Calculated properties

Compound, Space group, System, Functional, V/N [Å^3/atom], experimental value
cubic TaFe4Hg, "F-43m, No. 216", -, MACE-MPA-0 (machine-learned potential), 13.8, -
Ag3P11, Cm, +2% biaxial strain in the (100) plane, GGA-PBEsol, 20.4, unstrained Ag3P11 (Cm): volume = 20.31 Å³/atom (diffraction)
VB3, R-3m, -1.6% uniaxial strain along [1-100], GGA-PBEsol, 7.6, -
hexagonal Pd2Pb, "P63/mmc, No. 194", -, GGA-PBEsol, 17.5, -
body-centered cubic Rh, -, -, r²SCAN, 14.3, Rh (Fm-3m): volume = 13.75 Å³/atom (diffraction)
cubic Ni, "Im-3m, No. 229", -, r2SCAN+rVV10, 10.5, "Ni (Fm-3m): volume = 10.94 Å³/atom (293 K, diffraction)"
Zr6RuRh, I4/mmm, -3.6% biaxial strain in the (001) plane, HSE, 19.4, -
rhombohedral NaRuO3, "R-3m, No. 166", -, r²SCAN, 12.7, -